Simulation summary

r²SCAN predicts that the Pt3Ni7(1 1 0) surface in C2/m (14.0 Å thin film) has a workfunction of 4.70 eV.
PBEsol predicts that the Ni(Pd) defect (next to 6 Pd and 8 Sc) in Sc4RhPd3 in P4/mmm (1 of 12 replaced) has an energy of substitution of 0.81 eV.
optB88-vdW predicts that the (110) surface of Sr3CaZn2 in P4/mmm (5.5 Å film) has a surface energy σ of 0.76 J/m².
optB88-vdW predicts that a neutral Al vacancy (13-fold site) in Ir3PtAl4 in P4/mmm (32-atom cell) has a N(E) within ~0.4 eV of EF of 0.256 states/eV per atom.
mBEEF gives the Si(Sn) defect in CaSnO3 in R-3 (1 of 8 replaced) a calculated largest eigenvalue gap in the neighborhood of the Fermi level of 3.770 eV and a calculated E_gap (HOMO-LUMO) of 3.770 eV. Measurements on undoped CaSnO3 (R-3) find a band gap of 4.4 eV (powder, optical absorption).
r²SCAN predicts that the Hf3Si2(1 0 0) surface in P4/mbm (17.4 Å thin film) has a workfunction of 3.85 eV.
SevenNet-l3i5 (machine-learned potential) predicts that the NaZnAsO4(1 0 0) surface in I-4 (10.2 Å thin film) has a surface energy σ of 0.54 J/m².
PBEsol predicts that LaY5Ta2O14 in C2/m (pair in the far arrangement) has a pairwise interaction energy ΔE_int (positive = repulsive) of -0.026 eV.
HSE06 gives the (101) surface of Ca5Pd4Ag in P4/mmm (6.9 Å film) (remark: doubtful) a N(E) within ~0.2 eV of EF of 0.383 states/eV per atom.
N12 gives the neutral v(Sn) defect (site 2 of 2) in TiSnS4 in P3m1 (36 atoms per supercell, pure elements as reference) (remark: doubtful: it includes the strain energy of another functional's geometry) a ΔEf of 6.33 eV.
PBEsol+DMFT predicts that the Ni2AuCu(1 1 0) surface in P4mm (7.7 Å thin film) has a largest paramagnetic-state d-shell local moment at long times of 0.659 μ_B, a maximum short-time (τ = 0) d-shell moment of 1.031 μ_B and a quasiparticle mass enhancement of 3.610.
PBEsol gives CaCoNiSi2 in I-4m2 a cell volume per atom of 14.6 Å3/atom.
PBEsol predicts that the Li4CaSb2(10-11) surface in R-3m (7.9 Å thin film) has a valence band maximum below the vacuum level of 2.46 eV.
PET-OMat-S (machine-learned potential) gives Sc4Hf4CoIr3Cu4 in P-43m a cell volume per atom of 16.9 Å3/atom.
HSE06 gives the Zn(Co) defect (site 1 of 3) in TiRu2IrCo4 in C2/m (1 of 16 replaced) a spin polarisation near the Fermi level of 6.28 % and a maximum local spin moment of 2.012 μ_B.
r²SCAN predicts that the neutral v(Sn) defect in ScPtNiSn in F-43m (32 atoms per supercell, pure elements as reference) has a ΔEf of 2.54 eV.
AM05 predicts that powellite (CaMoO4) (remark: doubtful: it includes the strain energy of another functional's geometry) has an enthalpy of formation of -2.51 eV per atom. When CaMoO4 (I41/a) is measured, the formation enthalpy is -1541.4 kJ/mol (single crystal, 298 K).
HSEsol predicts that the Cs2CaF4(0 0 1) surface in I4/mmm (22.1 Å thin film) has a calculated energy gap of 6.91 eV.
r²SCAN+D3(BJ) predicts that a free-standing 2D crystal of TaSn2S4Se2 in C2/m (1-layer-thick film) has a workfunction of 5.43 eV.
HSE06 predicts that Ca2NiN2 in I4/mmm has a calculated largest eigenvalue gap in the neighborhood of the Fermi level of 2.465 eV, a calculated E_gap (HOMO-LUMO) of 2.465 eV and a maximum local spin moment of 1.320 μ_B.
evGW0@PBEsol predicts that ferroelectric LiNbO3 has a calculated largest eigenvalue gap in the neighborhood of the Fermi level of 5.674 eV and a calculated E_gap (HOMO-LUMO) of 5.674 eV. Experiment gives it an optical gap of 3.79 eV.
optB88-vdW gives the SrMg2Zn2(1 0 0) surface in I4/mmm (11.0 Å thin film) (remark: doubtful: it includes the strain energy of another functional's geometry) a surface energy σ of 0.80 J/m².
HSE06 gives a (100) slab of Hf4Se (thickness of about 8 Å, with substitution of the outermost Hf by Sn) a N(E) within ~0.2 eV of EF of 0.633 states/eV per atom.
HISS predicts that the Ba5AgZn4(1 1 0) surface in P4/mmm (5.7 Å thin film) has a calculated energy gap of 0.00 eV.